Computed values

La1 O3 Sc1 (space group C2/m) by DFT-LDA -> transverse elastic wave velocity in the polycrystal 2.823 km/s, Θ_D (elastic) 394.3 K
(1 0 0)-oriented As4 C1 Zr4 surface (space group I4/mmm), 4.6 Å thick by GGA-PBEsol -> γ_surf 0.69 J m⁻²
Al2 Ga2 S3 Se3 (space group P1) by GGA-PBE -> theoretical largest energy gap near the Fermi level 1.683 eV, theoretical energy of the lowest unoccupied state relative to the highest occupied state 1.683 eV
Mo1 Re1 Se4 (space group Cm) by r2SCAN+rVV10 -> theoretical bandgap 0.00 eV
(0 1 0)-oriented Al1 As3 Ga1 In1 surface (space group Imm2), 6.2 Å thick by GGA-PBEsol -> γ_surf 0.72 J m⁻²
GaAlAsSb (space group R3m) by PBE+D3(BJ) (remark: doubtful: it includes the strain energy of another functional's geometry) -> formation enthalpy -0.21 eV atom⁻¹
(1 1 0)-oriented N3 Na1 Si2 surface (space group Cmc21), 14.3 Å thick by DFT-LDA (remark: doubtful: it includes the strain energy of another functional's geometry) -> γ_surf 1.67 J m⁻²
(0 1 0)-oriented As2 Ga3 Sb1 surface (space group Imm2), 18.6 Å thick by GGA-PBEsol -> theoretical bandgap 0.49 eV
O4 Si1 Sn1 (space group Cmmm) by HSE06@PBE -> theoretical smallest valence-to-conduction band gap at the same k-point 4.035 eV
C1 N1 Ti1 Zr1 (space group R3m) by LAK -> average DOS within approximately ±0.4 eV of the Fermi level 0.282 states/eV per atom
awaruite (Ni3Fe), (1 1 1) surface plane, 8.1 Å thick by DFT-LDA (remark: doubtful: it includes the strain energy of another functional's geometry) -> γ_surf 2.59 J m⁻²
(11-20)-oriented A-type Y2O3 surface (space group P-3m1), 5.5 Å thick by GGA-PBE -> γ_surf 1.47 J m⁻²; vs experimental value: Y2O3 (cubic, Ia-3): mean surface energy = 1.66 J/m² (surface enthalpy)
Y2ScGaN4 (space group Cm), (010) surface, 6.5 Å film by GGA-PBEsol -> ionization energy 3.18 eV
(1 0 0)-oriented Ge1 Sb1 Zr1 surface (space group P4/nmm), 9.5 Å thick by WC (remark: doubtful: it includes the strain energy of another functional's geometry) -> γ_surf 1.51 J m⁻²
InAlMgO4 (space group Cm) by GGA-PBE -> calculated density 4.739 g/cc, ⟨d_NN⟩ 1.960 Å, average distance from Al to its 5 nearest neighbors 1.898 Å
Cs2 Pd2 Pt1 Se4 (space group Fmmm) by rev-vdW-DF2 (remark: doubtful) -> m_h* (harmonic average over directions) 1.895 m_e
rutile VO2 (space group P42/mnm), (100) surface, 4.5 Å film by DFT-LDA -> work function 5.66 eV; vs experimental value: VO2 (P21/c): work function = 4.81 eV
(0 1 0)-oriented orthorhombic CsPbBr3 surface (space group Pnma), 7.0 Å thick by GGA-PBE -> ionization energy 6.24 eV; vs experimental value: CsPbBr3 (Pnma): ionisation energy = 5.8 eV (film)
Al3 Th1 (space group P63/mmc) by DFT-LDA -> formation enthalpy -0.39 eV atom⁻¹; vs experimental value: formation enthalpy = -26.7 kcal/mol (298 K)
Cd3F2Cl4 (space group I4/mmm) by PET-MAD-S 1.6 (machine-learned potential) -> maximum zone-centre vibrational frequency of the computational cell 523.0 1/cm
Cd3 Hg3 Se2 Te4 (space group P3m1), neutral missing mercury atom (site 3 of 3), 36-atom host supercell, chemical potentials taken from the elemental phases by GGA-PBE (remark: doubtful) -> formation energy 1.65 eV
(0 0 1)-oriented Cd1 La2 O6 Sn1 surface (space group P21/c), 6.0 Å thick by PBE0@PBE -> EA 2.70 eV
Al1 As1, (10-10) film, thickness ~14 Å, P replacing the outermost As atoms by PBE+D3(BJ) -> ionization energy 5.45 eV
Al2 In1 N6 Sc2 Y1 (space group C2) by B3LYP -> theoretical bandgap 3.15 eV
Ge4 Si2 Ta3 (space group C222) by GGA-PBEsol -> V/N 15.4 Å3/atom
Ga5Al3As8 (space group P3m1), neutral Ga vacancy (site 4 of 5), 48-atom cell by RPBE -> largest local magnetic moment (spin contribution) 0.250 μB
(1 1 0)-oriented Pt1 Re1 S2 Te2 surface (space group Imm2), 5.1 Å thick by GGA-PBE (remark: doubtful) -> average DOS within approximately ±0.2 eV of the Fermi level 0.300 states/eV per atom
Mo1 N2 Ti1 (space group P-6m2), antimony substituting for molybdenum, x_Sb = 25% by LDA (VWN) -> average DOS within approximately ±0.4 eV of the Fermi level 0.425 states/eV per atom
I2 S1 Sb2 Se1 (space group P21/m), titanium substituting for antimony (3-fold site), on 1 of 8 sublattice sites by PBE+D3(BJ) -> substitutional energy -1.24 eV
Hg1 Mn1 S1 Se1 (space group P3m1) by GGA-PBEsol -> a-axis length 4.145 Å, c-axis lattice parameter 6.701 Å, calculated density 6.105 g/cc, ⟨d_NN⟩ 2.445 Å, minimum distance between any two atoms 2.347 Å
(11-20)-oriented Al2 I1 La2 surface (space group P63/mmc), 4.4 Å thick by GGA-PBEsol -> work function 3.31 eV
S1 Se3 Sn2 (space group C2/m), sheet, layer number N = 1 by PBE+D3(BJ) -> m_h* (harmonic average over directions) 0.352 m_e